Calculated properties

| Crystal | Symmetry | experiment | Method | Remark | Result |
|---|---|---|---|---|---|
| lead titanate | R-3 | PbTiO3 (P4mm): refractive index = 2.668 (ceramic, at 633 nm, 300 K, ellipsometry) | r²SCANh, of the electrons alone, at long wavelengths | - | birefringence 0.176; real part of the refractive index 2.154 |
| BiSbS3 | Pnma | - | r²SCAN+rVV10 | - | ρ 5.71 g/cm^3; formation energy with respect to competing phases 1 meV per atom; E_coh 3.28 eV per atom |
| TiMoRe2 | Fm-3m | - | r²SCAN, for the best-conducting or the mean polarisation | above a zero of ε1 at 0.62 eV that is too damped to count | lowest plasmon energy ħω_p (highest-conductivity or averaged polarization) 13.12 eV |
| AgCuB2Se4 | I-4 | - | HSE06 | - | calculated minimum direct band gap 2.64 eV |